Computed values

Q: What does r2SCAN meta-GGA give for a Se-on-N substitution (Se_{N}) (next to 1 In and 5 Sc) in Sc2InN3 (#123) (1 out of 24)?
A: The substitution energy is 3.0 eV.

Task: estimate the r2SCAN+D3(BJ) result for a Re-on-Mo substitution (Re_{Mo}) (next to 3 S and 3 Se) in MoSSe (#156) (1 out of 12) (remark: doubtful).
Answer: calculated largest gap near E_F 0.412 eV
Experiment gives MoSSe (Janus 1H monolayer, P3m1) an optical gap of 1.75 eV (monolayer, 77 K, photoluminescence).